We ran HSE on cesium uranyl bromide (Cs₂UO₂Br₄) (P2₁/c) and found that its electronic permittivity is 2.95, its refractive index is 1.72, its birefringence is 0.085, its reflectance below the gap is 0.070 and its electronic polarisability is 27.7 Å³ per formula unit.

We ran r2SCAN and r2SCAN+rVV10 on B1 sodium bromide and found that its electronic permittivity is 2.75, its ionic permittivity is 2.94, its refractive index is 1.66, its birefringence is 0.000, its reflectance below the gap is 0.061 and its electronic polarisability is 4.50 Å³ per formula unit. Experiment gives it an electronic permittivity of 2.6 and a refractive index of 1.641 (NaCl type, at 589 nm, 291 K).

When NaCuPO4 (P212121) is calculated with r2SCAN and HSE06, the electronic permittivity is 2.78, the ionic permittivity is 3.89, the refractive index is 1.67, the birefringence is 0.074, the reflectance below the gap is 0.063 and the electronic polarisability is 7.40 Å³ per formula unit.

When Mg₃SeS₂ (Cc) is calculated with r²SCAN, the electronic permittivity is 3.93, the ionic permittivity is 2.50, the refractive index is 1.98, the birefringence is 0.002, the reflectance below the gap is 0.109 and the electronic polarisability is 16.9 Å³ per formula unit.

We ran r²SCAN on calcium fluoride (CaF₂) (P4₂/mnm) and found that its electronic permittivity is 2.02, its ionic permittivity is 4.29, its refractive index is 1.42, its birefringence is 0.032, its reflectance below the gap is 0.030 and its electronic polarisability is 2.88 Å³ per formula unit. Measurements on CaF2 (Fm-3m) find a size of the birefringence of 0.0025 (evaporated film, from columnar microstructure, optic axis normal to film). Measurements on CaF2 (fluorite, Fm-3m) find an electronic permittivity of 2.044 (200 K). Measurements on CaF2 (phase not stated) find a refractive index of 1.434 (polycrystal, at 587.6 nm, hot-pressed, Irtran 3).

We ran r²SCAN on Ba₃Sc₂O₆ (I4/mmm) and found that its electronic permittivity is 3.99, its ionic permittivity is 14.5, its refractive index is 2.00, its birefringence is 0.012, its reflectance below the gap is 0.111 and its electronic polarisability is 22.0 Å³ per formula unit.

We ran HSE on Sr3LaP3 (P213) and found that its electronic permittivity is 8.37, its refractive index is 2.89, its birefringence is 0.000, its reflectance below the gap is 0.236 and its electronic polarisability is 32.8 Å³ per formula unit.

When kieserite-type CoSeO₄·H₂O is calculated with r2SCAN+U and HSE06, the electronic permittivity is 2.92, the ionic permittivity is 3.54, the refractive index is 1.71, the birefringence is 0.098, the reflectance below the gap is 0.068 and the electronic polarisability is 8.96 Å³ per formula unit.

We ran HSE on BaCa6O(PO4)4 (R-3m) and found that its electronic permittivity is 2.80, its refractive index is 1.67, its birefringence is 0.001, its reflectance below the gap is 0.063 and its electronic polarisability is 32.6 Å³ per formula unit.

When LaY₂ScSe₆ (R3) is calculated with HSE, the electronic permittivity is 6.38, the refractive index is 2.53, the birefringence is 0.003, the reflectance below the gap is 0.187 and the electronic polarisability is 43.6 Å³ per formula unit.

We ran r²SCAN on Ba(PF₆)F (P1̄) and found that its electronic permittivity is 2.10, its ionic permittivity is 4.94, its refractive index is 1.45, its birefringence is 0.037, its reflectance below the gap is 0.034 and its electronic polarisability is 7.77 Å³ per formula unit.

We ran r²SCAN on AgAl₃As₂Se₂ (P4̄m2) and found that its electronic permittivity is 7.05, its ionic permittivity is 2.17, its refractive index is 2.66, its birefringence is 0.026, its reflectance below the gap is 0.205 and its electronic polarisability is 30.4 Å³ per formula unit.

When Cs₂KRhF₆ (Fm3̄m) is calculated with r²SCAN, the electronic permittivity is 2.42, the ionic permittivity is 3.80, the refractive index is 1.55, the birefringence is 0.000, the reflectance below the gap is 0.047 and the electronic polarisability is 14.3 Å³ per formula unit.

We ran HSE on La₅InS₈ (I4̄) and found that its electronic permittivity is 7.70, its refractive index is 2.77, its birefringence is 0.037, its reflectance below the gap is 0.221 and its electronic polarisability is 56.6 Å³ per formula unit.

We ran r2SCAN+U and HSE06 on MoO(PO4) (Cc) and found that its electronic permittivity is 3.61, its ionic permittivity is 4.98, its refractive index is 1.90, its birefringence is 0.099, its reflectance below the gap is 0.096 and its electronic polarisability is 9.63 Å³ per formula unit.

We ran r²SCAN on hafnium titanate (HfTiO₄) (P2₁2₁2) and found that its electronic permittivity is 5.52, its ionic permittivity is 56.8, its refractive index is 2.35, its birefringence is 0.125, its reflectance below the gap is 0.162 and its electronic polarisability is 9.67 Å³ per formula unit. Experiment gives HfTiO4 (orthorhombic, Pbcn) a refractive index of 2.08 (film, at 550 nm, as deposited, XPS Hf:Ti 0.48:0.52).

We ran r2SCAN+U and PBEsol+U on BaNd₂FeS₅ (I4/mcm) (remark: has imaginary modes) and found that its electronic permittivity is 9.28, its refractive index is 3.05, its birefringence is 0.728, its reflectance below the gap is 0.256, its electronic polarisability is 37.5 Å³ per formula unit and its highest polar longitudinal frequency is 392 cm-1.

When TaMoO5 (C2/c) is calculated with HSE, the electronic permittivity is 5.95, the refractive index is 2.44, the birefringence is 0.454, the reflectance below the gap is 0.175 and the electronic polarisability is 12.6 Å³ per formula unit.

When BaZr₂O₅ (C2/m) is calculated with r²SCAN, the electronic permittivity is 4.10, the refractive index is 2.02, the birefringence is 0.038, the reflectance below the gap is 0.115, the electronic polarisability is 14.8 Å³ per formula unit and the highest polar longitudinal frequency is 803 cm-1.

We ran r²SCAN on Mg₂InVO₆ (R3) and found that its electronic permittivity is 5.04, its ionic permittivity is 14.0, its refractive index is 2.25, its birefringence is 0.063, its reflectance below the gap is 0.147 and its electronic polarisability is 14.6 Å³ per formula unit.

We ran HSE on Al₄SiO₈ (C2/m) and found that its electronic permittivity is 2.87, its refractive index is 1.70, its birefringence is 0.048, its reflectance below the gap is 0.067 and its electronic polarisability is 11.3 Å³ per formula unit. Measurements on Al4SiO8 (2:1 mullite, Pbam) find a refractive index of 1.66 (approximate average index).

When CuInGeSe4 (I-4) is calculated with HSE, the electronic permittivity is 7.37, the refractive index is 2.72, the birefringence is 0.045, the reflectance below the gap is 0.213 and the electronic polarisability is 28.5 Å³ per formula unit.

When tetragonal La-1111 is calculated with r2SCAN and PBEsol+U, the electronic permittivity is 20.2, the ionic permittivity is 10.7, the refractive index is 4.49, the birefringence is 2.283, the reflectance below the gap is 0.404 and the electronic polarisability is 15.1 Å³ per formula unit.

When lanthanum fluoride (LaF₃) (Pmmn) is calculated with HSE, the electronic permittivity is 2.82, the refractive index is 1.68, the birefringence is 0.036, the reflectance below the gap is 0.064 and the electronic polarisability is 4.57 Å³ per formula unit. Experimentally, LaF3 (P-3c1) has a refractive index of 1.6 (single crystal, at 550 nm, birefringent).

When PtIn6Ge2O9 (Fm-3m) is calculated with r²SCAN, the electronic permittivity is 6.35, the ionic permittivity is 12.0, the refractive index is 2.52, the birefringence is 0.000, the reflectance below the gap is 0.186 and the electronic polarisability is 39.4 Å³ per formula unit.

We ran r2SCAN+U and HSE06 on MnAs₂O₆ (P3̄1m) and found that its electronic permittivity is 3.63, its ionic permittivity is 7.49, its refractive index is 1.90, its birefringence is 0.150, its reflectance below the gap is 0.097 and its electronic polarisability is 10.5 Å³ per formula unit.

We ran HSE on distrontium cerate (Sr₂CeO₄) (Pbam) and found that its electronic permittivity is 3.76, its refractive index is 1.94, its birefringence is 0.086, its reflectance below the gap is 0.102 and its electronic polarisability is 13.1 Å³ per formula unit.

We ran HSE on La₂CoAlO₆ (R3̄) and found that its electronic permittivity is 4.80, its refractive index is 2.19, its birefringence is 0.019, its reflectance below the gap is 0.139 and its electronic polarisability is 14.6 Å³ per formula unit.

We ran r²SCAN on SrMgSi2P4 (I-4) and found that its electronic permittivity is 8.95, its ionic permittivity is 5.97, its refractive index is 2.99, its birefringence is 0.176, its reflectance below the gap is 0.249 and its electronic polarisability is 30.0 Å³ per formula unit.

When La2HfN2Te2 (I4/mmm) is calculated with r²SCAN, the electronic permittivity is 10.1, the refractive index is 3.17, the birefringence is 0.023, the reflectance below the gap is 0.271, the electronic polarisability is 28.7 Å³ per formula unit and the highest polar longitudinal frequency is 564 cm-1.

We ran r²SCAN on α-boron oxide and found that its electronic permittivity is 2.69, its ionic permittivity is 2.18, its refractive index is 1.64, its birefringence is 0.018, its reflectance below the gap is 0.059 and its electronic polarisability is 3.94 Å³ per formula unit. Experimentally, B2O3 (P3121) has a refractive index of 1.648 (hexagonal, at 589 nm) and a size of the birefringence of 0.033 (hexagonal).

When RhSbTe (P2₁3) is calculated with HSE, the electronic permittivity is 20.7, the refractive index is 4.55, the birefringence is 0.000, the reflectance below the gap is 0.409 and the electronic polarisability is 13.9 Å³ per formula unit.